Simulation summary

Crystal & Space group & Method & Volume [Å³/atom] & measured \\
\hline
CdKSb & No. 129 & GGA-PBE & 33.0 & - \\
FeCoS4 & No. 14 & r2SCAN+rVV10 & 13.8 & - \\
ordered Hf0.5Zr0.5Os & No. 225 & r²SCAN & 17.3 & - \\
NaBaBi & F-43m & r²SCAN & 43.3 & NaBaBi (P-62m): volume 36.16 Å³/atom (diffraction) \\
HfCsF5 & No. 83 & r²SCAN & 21.6 & - \\
Sn2NaRbO3 & No. 155 & r2SCAN+rVV10 & 20.1 & - \\
NiPd4Cu3 & Im-3m & r²SCAN & 13.2 & - \\
AuCs2N3 & No. 123 & r²SCAN & 28.3 & - \\